r2SCAN with HSE06 band edges predicts that interstitial Mg in Mg3(BO3)2 (Pnnm) (in the growth that favours it most) (remark: further charges may be stable) has a formation energy with Fermi level in mid gap of 1.72 eV. r2SCAN predicts that a (010) slab of orthorhombic Y3Ru (Pnma) (terminated by Y over YRu) has a tensile surface stress averaged over directions of 1.3 N/m. r2SCAN+rVV10 with HSE06 band edges predicts that a N atom occupying a Te lattice site (N(Te)) in monoclinic Cu2Al2Te3S (C2) (site 4c at 0.25 0.72 0.76, in the growth that favours it most) has a formation energy with Fermi level at valence band top (charge 0) of 3.21 eV and a formation energy with Fermi level at valence band top (charge -1) of 3.27 eV. r2SCAN gives vacancy-mediated Na self-diffusion in rock-salt NaBr (charge state -1) a migration barrier (one hop, over the shortest distance, 4.21 Å) of 0.60 eV. r2SCAN gives the (10-11) surface of BaGe7P12 (R-3) (ending in Ba over Ge, from the bulk band edges) an electron affinity of 2.2 eV. r2SCAN predicts that delafossite AgAlO2 (R-3m) has a volume of 11 Å³ per atom. In the lab, AgAlO2 (P63/mmc) shows a volume of 11.09 Å³/atom (diffraction). DD-RSH-CAM predicts that an O monovacancy (V(O)) in tetragonal AgCd2AlO4 (I-42m) (remark: further charges may be stable) has a transition level above valence band (+2/0) of 1.78 eV and a transition level below conduction band (+2/0) of 0.68 eV. r2SCAN with HSE06 band edges gives a B monovacancy (V(B)) in monoclinic YBS3O12 (C2/c) (in the growth that favours it most) (remark: further charges may be stable) a formation energy with Fermi level in mid gap of 0.86 eV.